formula, symmetry, system, method, remark, result, observed
AsSb₅, "Cm, monoclinic", "-2.4% biaxial strain in the (001) plane, other dimensions held", MS-B86bl, -, "near-Fermi-level density of states (DOS, window half-width ≈ 0.2 eV) 0.151 states/eV per atom", -
AsO₈Sc₂V, "Amm2, orthorhombic", +2.25% biaxial strain in the (001) plane, evGW0@r2SCAN, -, calculated E_gap 6.3 eV, -
C₇H₇IN₂O, "P-1, triclinic", -, rVV10, -, ΔHf -0.3 eV per atom, -
AlN, F-43m, at 6 GPa, GW (G0W0@HSE06), -, calculated minimum direct band gap 6.783 eV, "AlN (F-43m): smallest direct gap = 5.93 eV (film, spectroscopic ellipsometry)"
HgIn4Sb4Te, R3m, -, DFT (LDA), doubtful: it includes the strain energy of another functional's geometry, ΔHf -0.1 eV per atom, -
PdPtAgZn, I4/mmm, -, DFT-PBEsol, -, bulk modulus B0 176 GPa, -
Mo₇W₅, "P2/m, monoclinic", +1% biaxial strain in the (001) plane, r2SCAN-L, -, calculated E_gap 0.0 eV, -
Al₁₂IrRh₃, "Imm2, orthorhombic", -, DFT (LDA), doubtful: it includes the strain energy of another functional's geometry, ΔHf -0.7 eV per atom, -